Computed values

At the PBE level, Sc6RuSb2 (space group P-62m, #189) shows an ω_p,min over all directions of 2.01 eV, a maximum plasma frequency over all directions of 2.30 eV, a square root of the Fermi-surface average of v_F² of 1.87 10⁵ m/s, a ρ_0λ of 21.9 10⁻¹⁶ Ω m², a resistivity times electron mean free path along the axis where the product is smallest of 18.0 10⁻¹⁶ Ω m² and a highest ρλ among the transport axes of 24.6 10⁻¹⁶ Ω m². According to HSE06, Tl2TeBr6 (space group Fm-3m, #225) has a computed minimum direct band gap of 2.63 eV. In experiments on Tl2TeBr6 (P4/mnc), the optical gap is 2.06 eV (optical). According to r²SCAN+rVV10, Zr2PCl2 (space group R-3m) has a ħω_p,max − ħω_p,min of 4.85 eV. According to r2SCAN, Zr3Ga (space group I-4) has a current spin polarisation (positive for majority spin) of 27 %, an ω_p,min over all directions of 1.43 eV, a maximum plasma frequency over all directions of 1.60 eV, a ρ_0λ of 33.4 10⁻¹⁶ Ω m², a resistivity times electron mean free path along the axis where the product is smallest of 29.4 10⁻¹⁶ Ω m² and a highest ρλ among the transport axes of 35.8 10⁻¹⁶ Ω m².